DFT results

1. Ag1 Br1 I2 Sr1 in C2, in the BaAgI2Br lattice: HSE06 theoretical direct band gap 3.553 eV
2. post-perovskite MgGeO3 in Cmcm, (100) in-plane biaxial strain of +0.5%: HSE06 theoretical direct band gap 4.682 eV; vs measured: unstrained MgGeO3 (Pbca): optical gap = 5.68 eV (polycrystal, 295 K, diffuse reflectance)
3. Cu2 Ga1 O4 Sc1 in P-3m1, pressure: 12 GPa: DD-RSH-CAM theoretical direct band gap 4.685 eV
4. Bi1 Sb3 Se1 Te5 in Pm, in the InSb3SeTe5 lattice: B1WC theoretical direct band gap 0.444 eV
5. Ge7 Si4 Sn1 in P1, (001) in-plane biaxial strain of +1.6%: HISS+SOC theoretical direct band gap 0.837 eV, E(ε) − E(0) 7.139 meV atom⁻¹, average in-plane stress (σxx + σyy)/2 (tensile > 0) 3.106 GPa
6. Cd1 In2 S4 in P-42m: PBEsol theoretical direct band gap 1.383 eV; vs measured: Cd1 In2 S4 (Fd-3m): smallest direct gap = 2.62 eV (300 K, absorption)
7. Ga5P3AsSb in R3m: TM (remark: doubtful: the gap is so narrow that the bands may be crossed or inverted) theoretical direct band gap 0.076 eV
8. Bi2Cl2I3Br in P1: PBE0-1/3 theoretical direct band gap 4.346 eV
9. Cs1 H2 N1 in Cm, (100) in-plane biaxial strain of +2%: HSE06 theoretical direct band gap 3.132 eV, E(ε) − E(0) 0.485 meV atom⁻¹, average in-plane stress (σxx + σyy)/2 (tensile > 0) 0.300 GPa
10. Pb2 Se1 Te1 in R-3m, +3% biaxial strain in (0001), no Poisson relaxation: AK13 theoretical direct band gap 1.606 eV; vs measured: unstrained PbSe0.5Te0.5 (alloy, Fm-3m): band gap = 0.3 eV (300 K, optical gap)
11. S2 Zr1 in R-3m: HSE06+D3(BJ) theoretical direct band gap 2.240 eV
12. Ga1 In1 S3 in Cmc21, (010) in-plane biaxial strain of +1.5%: HSE12+SOC theoretical direct band gap 2.959 eV; vs measured: unstrained Ga1 In1 S3 (P61): band gap = 2.73 eV (imaging spectroscopic ellipsometry)
13. Li1 Na1 S1 in F-43m: HSE06 theoretical direct band gap 4.196 eV
14. Hg3Zn3Se4Te2 in Cm, at 1 GPa: B1WC theoretical direct band gap 0.724 eV
15. NaLiSn2I6 in R3: HSE06 theoretical direct band gap 2.497 eV, orientationally averaged effective hole mass (harmonic average) 0.457 m_e, Hill-averaged shear modulus GH 4.32 GPa, polycrystalline Young's modulus (Hill) 11.01 GPa, elastic tensor component C11 13.69 GPa, elastic tensor component C12 6.45 GPa
16. Ca1 O6 Se1 Si1 in P312, in the CaGeSeO6 lattice: HSE06 theoretical direct band gap 5.044 eV
17. Mg2Cd3ZnSe6 in P-4m2: optB88-vdW theoretical direct band gap 1.127 eV
18. Al4 S3 Se1 in Cm: rVV10 theoretical direct band gap 1.334 eV
19. wurtzite BeO, applied [1-100]–[11-20] shear of +6.75%: HSE06 theoretical direct band gap 9.371 eV; vs measured: unstrained BeO (P63mc): band gap = 10.6 eV
20. As2 B4 Bi1 N1 in I-4: PBEsol theoretical direct band gap 0.335 eV
21. Sr2CdO3 in I4/mmm: rSCAN theoretical direct band gap 2.152 eV
22. O2 Sr1 Zn1 in P3121: HISS theoretical direct band gap 4.725 eV, orientationally averaged effective hole mass (harmonic average) 2.280 m_e, Hill-averaged shear modulus GH 36.57 GPa, polycrystalline Young's modulus (Hill) 98.55 GPa, elastic tensor component C11 164.1 GPa, elastic tensor component C12 97.74 GPa; vs measured: O2 Sr1 Zn1 (Pnma): band gap = 3.95 eV (nanostructure, optical absorption edge)
23. As1 Li1 Na2 in P63/mmc: LDA (VWN) theoretical direct band gap 0.396 eV
24. Mg1 S1 in P42/mnm: DSH theoretical direct band gap 5.456 eV
25. Al5 As1 P2 Sb2 in R3m, (0001) in-plane biaxial strain of -3%: HSE06 theoretical direct band gap 1.251 eV, E(ε) − E(0) 22.29 meV atom⁻¹, average in-plane stress (σxx + σyy)/2 (tensile > 0) -5.075 GPa
26. BaSeBr in Immm, on the lattice of BaSBr: LDA theoretical direct band gap 1.613 eV
27. Cd2 Mg1 Te4 Zn1 in Cm, +3% biaxial strain in (010), no Poisson relaxation: DD-r2SCANH theoretical direct band gap 1.986 eV
28. Mg2Cd3Te5 in R3m, -1% biaxial strain in the (10-10) plane: HSE06 theoretical direct band gap 1.981 eV, E(ε) − E(0) 1.296 meV atom⁻¹, average in-plane stress (σxx + σyy)/2 (tensile > 0) -0.602 GPa; vs measured: Cd0.6Mg0.4Te (alloy, F-43m): band gap = 2.35 eV (film, 5 K)
29. TaIrSi in F-43m: GW (G₀W₀@HSE06) theoretical direct band gap 2.149 eV
30. Al5 As3 In2 Sb4 in R3m, pressure: 2 GPa: r2SCAN+D4 theoretical direct band gap 0.915 eV
31. Ca2 La1 Nb1 O6 in R-3: LDA theoretical direct band gap 3.589 eV
32. Al5 As1 P4 in R3m: PBEsol theoretical direct band gap 2.213 eV